Simulation summary

Formula & Symmetry & Case & Method & Remark & Result & experiment \\
\hline
NbO8V3 & #65 & - & SCAN & - & volume per atom 10 Å^3/atom & - \\
N4NbO4Ta3 & #8 & +3% biaxial strain in the (001) plane & r2SCAN meta-GGA & - & me* 1.17 m0 & - \\
2H-PbI2 & P-3m1 & -2.25% biaxial strain in the (0001) plane, other dimensions held & PBE0 & - & calculated minimum direct energy gap 3.443 eV & unstrained PbI2 (P-3m1): band gap 2.6 eV (300 K) \\
Ba2O6SnTi & #225 & - & DFT (PBE) & - & minimum optical phonon frequency ω_min at the Γ point (imaginary modes negative) 118.6 cm⁻¹; mean electronic dielectric constant ε∞ 5.354; long-wavelength refractive index n∞ averaged over polarisation directions 2.314; Δn (ne − no) 0.000 & - \\
Al6Cu2Ir & #10 & at 8 GPa & PET-OMAD-S (machine-learned potential) & - & volume per atom 15 Å^3/atom & - \\
O4SiZr & #5 & - & DFT (PBE) & - & mean distance d_avg of the 4 nearest atoms from the Zr site 1.963 Å & - \\
CoRuSi2 & #123 & - & PW91 & - & volume per atom 12 Å^3/atom & - \\
MgPbSe2 & #156 & - & revPBE & - & me* 0.45 m0 & - \\
α-MnO4S & - & spins alternating (001) planes & DFT (PBEsol) & - & net spin moment 0.0 μB/atom & - \\
GeSi3C4 & P3m1 & - & DFT (PBEsol) & - & theoretical density 3.938 g/cm³; mean nearest-neighbour (NN) spacing 1.899 Å; unit cell dimension a 3.124 Å; lattice parameter c 10.23 Å; mean distance d_avg of the 4 nearest atoms from the Ge site 1.953 Å & - \\
GeN4Si2 & #160 & -3% uniaxial strain along [0001] & DFT (PBE) & - & volume per atom 9 Å^3/atom & - \\
BaGe6N8 & #44 & - & DFT (PBE) & doubtful: it includes the strain energy of another functional's geometry & ΔEf -0.2 eV per atom & - \\
GdHgPb & #194 & - & DFT (PBEsol) & - & net spin moment 2.4 μB/atom & - \\
Ge8S2Se3Te3 & #25 & - & DFT (PBE) & - & volume per atom 25 Å^3/atom & - \\
Na2Zn2CSe & P4mm & - & PBE+D3(BJ) & - & calculated E_gap 0.8 eV & - \\
CIY & - & freestanding sheet & DFT (PBE) & - & unit cell dimension a 3.911 Å; unit-cell edge length b 7.331 Å; mean nearest-neighbour (NN) spacing 2.260 Å; thickness between the outermost atoms 6.948 Å; shortest C nearest-neighbour distance 1.328 Å; largest C–ligand distance in the first coordination shell 1.328 Å & - \\
C2VZr & #12 & -0.8% uniaxial strain along [100] & r2SCAN meta-GGA & - & electronic density of states near the Fermi level (within about 0.2 eV) 0.428 states/eV per atom; total energy per atom referenced to zero strain 0.827 meV/atom; uniaxial stress σ (positive in tension) -3.006 GPa & - \\
Cu5W & #182 & at 12 GPa & r2SCAN meta-GGA & - & unit cell dimension a 4.390 Å; lattice parameter c 8.403 Å; theoretical density 11.88 g/cm³; mean nearest-neighbour (NN) spacing 2.516 Å; shortest W nearest-neighbour distance 2.535 Å; largest W–ligand distance in the first coordination shell 2.566 Å & - \\
Ag3Mn2Ni3 & #115 & - & MACE-MPA-0 (machine-learned potential) & - & second-order elastic constant C44 68.44 GPa; Poisson's ratio (Voigt–Reuss–Hill average) 0.341 & - \\
C2Co3Mg2Ni3 & #47 & - & MACE-MPA-0 (machine-learned potential) & - & polycrystalline shear modulus in the Voigt-Reuss-Hill approximation 69.36 GPa; Young's modulus (Voigt–Reuss–Hill average) 180.8 GPa; relative energy E_rel (reference: P-4m2 ordering) -3.486 meV/atom & - \\
GeBiSb3S7 & P3m1 & - & HSE06@PBE & - & calculated minimum direct energy gap 0.799 eV & - \\
AsCaPRu2 & #107 & on the lattice of CaFe2PAs & TPSS & - & electronic density of states near the Fermi level (within about 0.2 eV) 0.434 states/eV per atom & - \\
MgO3Ti & #99 & - & PBE0 & - & calculated E_gap 5.4 eV & MgO3Ti (R-3): band gap 3.7 eV (298 K) \\
zeta phase FeZn13 & - & +1.6% biaxial strain in the (001) plane, other dimensions held & r2SCAN meta-GGA & - & calculated E_gap 0.0 eV & - \\
Ge2SiSn & #160 & +0.5% biaxial strain in the (10-10) plane & DFT (PBEsol) & - & volume per atom 25 Å^3/atom & - \\
Si4TiZr & #22 & +3% uniaxial strain along [001], other dimensions held & DFT (PBEsol) & - & calculated E_gap 0.0 eV & - \\
Ge & #96 & +0.75% uniaxial strain along [110] & Tersoff (force field) & - & volume per atom 22 Å^3/atom & unstrained Ge (P43212): volume 20.45 Å³/atom (diffraction) \\
C3Si2 & #119 & -2.4% uniaxial strain along [001] & DFT (PBEsol) & - & me* 0.33 m0 & - \\
AlIn2O6Sc & #146 & -1.5% uniaxial strain along [0001] & DFT (PBE) & doubtful & direction-averaged hole mass mh (harmonic mean) 2.941 m0 & - \\
Li6SiTe8W & #111 & +1.6% biaxial strain in the (001) plane & DFT (PBE) & - & calculated E_gap 0.0 eV & - \\
AsBGaN & #187 & at 1 GPa & PBEsol+D3(BJ) & doubtful: it relaxed to a cell whose proportions differ from the given one's by over 8% & volume per atom 16 Å^3/atom & - \\
AlIn3Bi4 & P-43m & - & DFT (PBE) & - & minimum optical phonon frequency ω_min at the Γ point (imaginary modes negative) 19.20 cm⁻¹ & - \\